* Sn3Pb3Si2 (P3m1), +1% biaxial strain in (0001), no Poisson relaxation: PBEsol (remark: without LO-TO splitting) highest phonon wavenumber at q = 0 (without LO–TO splitting) 393 cm^-1
* Mg2Sc2Ni (I4/mmm): MACE-MPA-0 (machine-learned potential) (remark: without LO-TO splitting) highest phonon wavenumber at q = 0 (without LO–TO splitting) 241 cm^-1
* CuPd2In (Fm-3m): HSE06 (remark: without LO-TO splitting) highest phonon wavenumber at q = 0 (without LO–TO splitting) 182 cm^-1
* ScPd2Ag (P4/mmm), lattice parameters set to ScPd2Cu values: r2SCAN (remark: without LO-TO splitting) highest phonon wavenumber at q = 0 (without LO–TO splitting) 254 cm^-1
* ordered AsSeBr0.75Cl0.25 (Cm): rVV10 (remark: without LO-TO splitting) highest phonon wavenumber at q = 0 (without LO–TO splitting) 256 cm^-1
* Ta2HfSi3C6 (P3m1): PBEsol (remark: without LO-TO splitting) highest phonon wavenumber at q = 0 (without LO–TO splitting) 762 cm^-1
* FeGa2Te4 (P-42m), -1.2% uniaxial strain along [001]: PBEsol (remark: not the ground state; without LO-TO splitting) highest phonon wavenumber at q = 0 (without LO–TO splitting) 231 cm^-1
* ZrPd3Au2 (Cmmm): HSE06 (remark: without LO-TO splitting) highest phonon wavenumber at q = 0 (without LO–TO splitting) 194 cm^-1
* Au2AgZn (P4/mmm), under 6 GPa: HSE06 (remark: without LO-TO splitting) highest phonon wavenumber at q = 0 (without LO–TO splitting) 184 cm^-1
* ZrTaMo2 (Fm-3m): PBEsol (remark: without LO-TO splitting) highest phonon wavenumber at q = 0 (without LO–TO splitting) 231 cm^-1
* silicon disulfide (P3221): PET-OMAD-S (machine-learned potential) (remark: without LO-TO splitting) highest phonon wavenumber at q = 0 (without LO–TO splitting) 537 cm^-1 [experiment: SiS2 (bulk chain structure of edge-sharing tetrahedra, Ibam): highest zone-centre phonon 630 cm⁻¹ (Raman)]
* Ca2InO3F (P4/nmm): SevenNet-0 (machine-learned potential) (remark: without LO-TO splitting) highest phonon wavenumber at q = 0 (without LO–TO splitting) 662 cm^-1
* Cs2PdSe2 (Immm): PBEsol (remark: without LO-TO splitting) highest phonon wavenumber at q = 0 (without LO–TO splitting) 233 cm^-1
* BaZrP2O8 (P-3m1): LDA (remark: without LO-TO splitting) highest phonon wavenumber at q = 0 (without LO–TO splitting) 1186 cm^-1
* Zn2Cu (P4/nmm), -3.6% biaxial strain in (001), no Poisson relaxation: HISS (remark: without LO-TO splitting) highest phonon wavenumber at q = 0 (without LO–TO splitting) 239 cm^-1
* AgRhSe2 (R3m): PBEsol (remark: without LO-TO splitting) highest phonon wavenumber at q = 0 (without LO–TO splitting) 230 cm^-1